When H8Li3N4Na [I-4, tetragonal] is calculated with DFT (LDA) (remark: doubtful: it includes the strain energy of another functional's geometry), the formation energy is -0.64 eV per atom. We ran DFT-PBE on AlBi2O6Sc [P4/mmm, tetragonal] (remark: doubtful: it includes the strain energy of another functional's geometry) and found that its formation energy is -2.01 eV per atom. When MoPtSe4 [P3m1, trigonal] is calculated with PET-OMat-S (machine-learned potential) (remark: doubtful: it includes the strain energy of another functional's geometry), the formation energy is -0.33 eV per atom. We ran DFT (LDA) on w-boron nitride [P63mc, hexagonal] (remark: doubtful: it includes the strain energy of another functional's geometry) and found that its formation energy is -1.57 eV per atom. In experiments on BN (P63mc), the formation enthalpy is -263.2 kJ/mol (powder, 298.15 K, fluorine bomb calorimetry). We ran revPBE+D3(BJ) on InGa4P2As3 [R3m] and found that its formation energy is -0.29 eV per atom. We ran LAK on Ba2CsI2P [P-6m2, hexagonal] and found that its formation energy is -1.68 eV per atom. When Sr2SnPbO6 [P4/mmm] is calculated with DFT (LDA) (remark: doubtful: it includes the strain energy of another functional's geometry), the formation energy is -2.23 eV per atom. When Pt5Te4 [P21/c, monoclinic] is calculated with DFT-PBEsol, the formation energy is -0.29 eV per atom. When In6O12Te [R-3, rhombohedral] is calculated with DFT-PBE (remark: doubtful: it includes the strain energy of another functional's geometry), the formation energy is -1.34 eV per atom. We ran PBE+U on cadmium cobaltite spinel and found that its formation energy is -1.35 eV per atom. We ran rVV10 on wurtzite indium nitride and found that its formation energy is 0.02 eV per atom. In the lab, it shows a formation enthalpy of -4.2 kcal/mol (298 K). We ran optB88-vdW on PbZrS3 [R3m] and found that its formation energy is -1.27 eV per atom.